Simulation summary

With DFT (r2SCAN), we obtain for a neutral Zn-site vacancy (V_Zn) in ZnGe2P2 (I41/amd) (zinc chemical potential at its upper limit) a defect formation energy of 2.07 eV.
Calculations on NiPt3 (P-3m1) with DFT (r2SCAN) yield a shear modulus of 85 GPa and a Young's modulus of 229 GPa.
With DFT (r2SCAN), we obtain for the (001) surface of Pd7Tl (P4/mmm) an adsorption energy of whole H2O in r2SCAN of -0.43 eV.
With r2SCAN+rVV10, we obtain for scrutinyite-type tin dioxide a calculated band gap of 2.13 eV. In the lab, SnO2 (Pbcn) shows a band gap of 3.74 eV (film, optical transmission).
With hybrid DFT (HSE06), we obtain for cubic zinc peroxide an energy of formation of -0.78 eV/atom. In the lab, it shows a formation enthalpy of -300 kJ/mol.
With DFT (PBEsol), we obtain for Pd3As2Se4 (Pbca) a density of 7.67 g/cm³, an energy above competing phases of 60 meV/atom and a states at Fermi level of 0.44 per eV per atom.
With DFT (r2SCAN), we obtain for HgZnSeS (R3m) a density of 6.47 g/cm³, an energy above competing phases of 106 meV/atom and a cohesive energy of 2.36 eV/atom.
With r2SCAN+rVV10, we obtain for the (110) surface of Al4As2S3 (Cmc21) a surface energy of 0.69 J/m2.
With r2SCAN+rVV10, we obtain for Hg3MgSeS3 (Pmm2) a volume of 25.6 Å³/atom.
With first-order quasi-harmonic phonons in HSE06 (with r2SCAN's k-mesh correction), we obtain for NaCl-type barium oxide a volume at 300 K with vibrations by HSE06 of 21.52 Å³ per atom and a share of the positive part of the expansion at 300 K that modes with a negative Grüneisen parameter cancel, by HSE06 of 0.00 %.
Calculations on the (001) surface of Ni3Ir2P3 (I4/mmm) (slab: large) with RPBE yield an adsorption energy of H by RPBE of -0.04 eV, an adsorption energy of S by RPBE of 0.03 eV and an adsorption energy of H less that of S by RPBE of -0.07 eV.
With DFT (r2SCAN), we obtain for CaSr2O3 (P-3m1) a volume of 16.0 Å³/atom.
With r2SCAN+rVV10, we obtain for a neutral Te-site vacancy (V_Te) in TlHg4K7Te4 (P-43m) (tellurium chemical potential at its upper limit) a defect formation energy of 3.34 eV.
Calculations on zinc gallium selenide (C2) with r2SCAN+rVV10 yield an energy of formation of -0.74 eV/atom.
With DFT (r2SCAN), we obtain for IrFeSi (Pnma) a volume of 13.7 Å³/atom.
Calculations on CrTm2O6 (C2/c) with DFT (r2SCAN) (remark: 4f moments left out) yield a net moment of 0.00 μB/atom.
Calculations on L12 Co3Ti (Pm-3m) with DFT (r2SCAN) yield a net moment of 0.71 μB/atom.
With DFT (r2SCAN), we obtain for the (10-12) Ru2SrBa3O9 surface (P63/mmc) a surface energy of 1.00 J/m2.
Calculations on Sn2ZrO4 (P21/c) with r2SCAN+rVV10 yield an energy of formation of -2.41 eV/atom.
With r2SCAN+U, scaled to measurement, we obtain for MgZnPN3 (Cc) an energy of Mn²⁺'s emission from r2SCAN+U of 1.94 eV.
Calculations on Re2VNi2SbO14 (P3) with r2SCAN+U+rVV10 (remark: the magnetic order is undecided) yield a largest atomic moment of 1.71 μB, a magnetisation of 0.00 T and a lead of parallel spins over the best other order of 0.0 meV per magnetic atom.
With DFT (r2SCAN), we obtain for Nb2Ba2O5N (Pm) a density of 6.63 g/cm³, an energy above competing phases of -8 meV/atom, a cohesive energy of 6.44 eV/atom and a states at Fermi level of 0.19 per eV per atom.
Calculations on PdCoSi (F-43m) with DFT (PBEsol) yield an energy of formation of -0.43 eV/atom.
With DFT (r2SCAN), we obtain for K2Ba5Mg3H18 (R-3m) a shear modulus of 20 GPa and a Young's modulus of 49 GPa.
Calculations on ZrThBa2O6 (P21/c) with hybrid DFT (HSE06) yield an energy of formation of -3.41 eV/atom.
With r2SCAN+rVV10, we obtain for KAs (P212121) a volume of 30.5 Å³/atom. Experimentally, KAs (P212121) has a volume of 34.11 Å³/atom (diffraction).
Calculations on BiCa3I3 (P21/m) with DFT (r2SCAN) yield an electronic permittivity by r2SCAN of 4.95.
With DFT (r2SCAN), we obtain for the (111) Cu3Mn surface (Pm-3m) a work function of 4.57 eV.
With DFT (r2SCAN), we obtain for Ti33GeSi14 (F222) a calculated band gap of 0.00 eV.
With the study of doping limits (r2SCAN, against HSE06's band edges), we obtain for beta-zinc oxalate a p-type doping limit above the valence-band top of 1.52 eV and a n-type doping limit below the conduction-band bottom of 1.32 eV.
Calculations on VCuO3 (R3c) with r2SCAN+U yield a volume of 9.8 Å³/atom.
With r2SCAN+U+rVV10, we obtain for VLiF6 (P21) a barrier to sliding of 1.08 meV/Å² and a barrier to sliding, at the harder gap if there are two of 1.08 meV/Å².